Calculated properties

Crystal; Symmetry; Case; Functional; Remark; Result; measured
Pt3Fe3Cu2; #65; in the Ni3Fe3Cu2 lattice; HSE12s; doubtful: the cell isn't fully relaxed; "density of states within about 0.2 eV of the Fermi level 0.352 states/eV per atom; spin polarisation near the Fermi level -51.37 %; largest spin moment on one atom 3.598 μB"; -
Pd7Ge; Fm-3m; +2.4% biaxial strain in the (001) plane, other dimensions held; optPBE-vdW; -; "density of states within about 0.2 eV of the Fermi level 1.432 states/eV per atom; energy relative to the unstrained cell 16.60 meV/atom; mean in-plane stress, positive in tension 6.744 GPa"; -
Ni2RuAl4; #160; -; HSE06 hybrid DFT; -; density of states within about 0.2 eV of the Fermi level 0.399 states/eV per atom; -
TiNb2Si2C5; #156; in the ZrNb2Si2C5 lattice; DFT-LDA; -; density of states within about 0.2 eV of the Fermi level 0.411 states/eV per atom; -
IrNiAg3Ru2; #8; -; HSE12; -; "density of states within about 0.2 eV of the Fermi level 0.374 states/eV per atom; spin polarisation near the Fermi level -8.04 %; largest spin moment on one atom 2.067 μB"; -
SnWSe4; #10; -; DFT-LDA; -; density of states within about 0.2 eV of the Fermi level 0.387 states/eV per atom; -
Co6BGa2; #189; -; vdW-DF-cx; -; "density of states within about 0.2 eV of the Fermi level 1.301 states/eV per atom; spin polarisation near the Fermi level -57.10 %; largest spin moment on one atom 1.038 μB"; -
Mg2Lu2Pt3; #166; in the Mg2Sc2Pt3 lattice; OFR2; -; density of states within about 0.2 eV of the Fermi level 0.450 states/eV per atom; -
CaMgGa2Al; I-4m2; -; optPBE-vdW; -; density of states within about 0.2 eV of the Fermi level 0.252 states/eV per atom; -
Pd6Ag2B; #225; -; HSE06 hybrid DFT; -; density of states within about 0.2 eV of the Fermi level 0.236 states/eV per atom; -
TaCo2Al5; #139; -; HSE06 hybrid DFT; -; "density of states within about 0.2 eV of the Fermi level 0.103 states/eV per atom; shear modulus (Hill average) 121.2 GPa; Young's modulus (Hill average) 291.0 GPa; elastic constant C11 323.8 GPa; elastic constant C12 89.33 GPa; elastic constant C13 87.93 GPa"; -
UNiP2; #129; ε_biax = +0.5% in the (001) plane; r2SCAN meta-GGA; -; "density of states within about 0.2 eV of the Fermi level 0.649 states/eV per atom; spin polarisation near the Fermi level 63.70 %; largest spin moment on one atom 1.698 μB"; -
NbPt7; Fm-3m; -; OFR2; -; density of states within about 0.2 eV of the Fermi level 0.926 states/eV per atom; -
CoIrHf3Si4; #8; -; rMS-RPBEl; -; density of states within about 0.2 eV of the Fermi level 0.506 states/eV per atom; -
HfZr3Sb2As2; P3m1; -; r2SCAN meta-GGA; doubtful; density of states within about 0.2 eV of the Fermi level 0.251 states/eV per atom; -
YCoGe2; Cmcm; -; DFT (PBEsol); -; "density of states within about 0.2 eV of the Fermi level 0.487 states/eV per atom; shear modulus (Hill average) 42.03 GPa; Young's modulus (Hill average) 112.5 GPa; Poisson's ratio (Hill average) 0.339; longitudinal speed of sound in a polycrystal 4.932 km/s; transverse speed of sound in a polycrystal 2.435 km/s"; -
SrAu4Bi4; #87; -; HSEsol; -; density of states within about 0.2 eV of the Fermi level 0.253 states/eV per atom; -
HfZn3Ga3; #166; -; WC; -; density of states within about 0.2 eV of the Fermi level 0.273 states/eV per atom; -
DyAgCu4; #216; ε_biax = +1% in the (111) plane; DFT (PBEsol); doubtful; "density of states within about 0.2 eV of the Fermi level 1.461 states/eV per atom; spin polarisation near the Fermi level -61.31 %"; -
MnCoBi3; #65; under +1.8% shear between [001] and [010]; r2SCAN meta-GGA; -; "density of states within about 0.2 eV of the Fermi level 0.492 states/eV per atom; spin polarisation near the Fermi level -7.37 %; largest spin moment on one atom 3.978 μB"; -
UBC; #63; ε_biax = +2.4% in the (001) plane; HSE06 hybrid DFT; -; "density of states within about 0.2 eV of the Fermi level 0.568 states/eV per atom; energy relative to the unstrained cell 21.40 meV/atom; mean in-plane stress, positive in tension 12.26 GPa"; -
Nb2MoN3; I4/mmm; -; DFT (PBEsol); -; density of states within about 0.2 eV of the Fermi level 0.554 states/eV per atom; -
GaSb2Se; #160; -; rev-vdW-DF2; -; "density of states within about 0.2 eV of the Fermi level 0.439 states/eV per atom; mean Fermi velocity 6.150 10⁵ m/s"; -
Pd2Pt6In; #44; -; optB88-vdW; -; density of states within about 0.2 eV of the Fermi level 1.046 states/eV per atom; -
BaFe2Se4; I4/m; +1.5% biaxial strain in the (001) plane; DFT (PBEsol); not the ground state; "density of states within about 0.2 eV of the Fermi level 0.719 states/eV per atom; spin polarisation near the Fermi level -36.75 %; largest spin moment on one atom 0.660 μB; energy relative to the unstrained cell 2.231 meV/atom; mean in-plane stress, positive in tension 1.173 GPa"; unstrained BaFe2Se4 (I4/m): ordered moment 2.09 μB (for Fe, 2 K, neutron powder diffraction)
Ti2AuAl; #139; -; r²SCAN+SOC; -; density of states within about 0.2 eV of the Fermi level 1.185 states/eV per atom; -
Ni3Al; #65; -; DFT-LDA; -; density of states within about 0.2 eV of the Fermi level 0.870 states/eV per atom; -
Ti2ZnN MAX phase; -; under +2.25% shear between [0001] and [11-20]; vdW-DF; -; "density of states within about 0.2 eV of the Fermi level 0.592 states/eV per atom; energy relative to the unstrained cell 1.911 meV/atom; shear stress 1.918 GPa"; -
ZrTa3Pt2Ge4; Cm; +1% uniaxial strain along [001]; DFT-LDA; -; density of states within about 0.2 eV of the Fermi level 0.372 states/eV per atom; -
Ni3In; Pm-3m; +5.4% shear strain between [110] and [001]; r2SCAN meta-GGA; -; "density of states within about 0.2 eV of the Fermi level 0.701 states/eV per atom; mean Fermi velocity 2.946 10⁵ m/s; spin polarisation near the Fermi level -63.17 %; largest spin moment on one atom 0.355 μB; energy relative to the unstrained cell 12.95 meV/atom; shear stress 5.977 GPa"; -
Pt4Te; P-421c; -; DFT-LDA; doubtful: the average over energy may be far from the value at the Fermi level itself, and can even change the other way; density of states within about 0.2 eV of the Fermi level 0.544 states/eV per atom; -
PdO2F; #20; ε_biax = -3% in the (010) plane; r²SCAN+SOC; -; "density of states within about 0.2 eV of the Fermi level 0.455 states/eV per atom; energy relative to the unstrained cell 11.17 meV/atom; mean in-plane stress, positive in tension -5.496 GPa"; -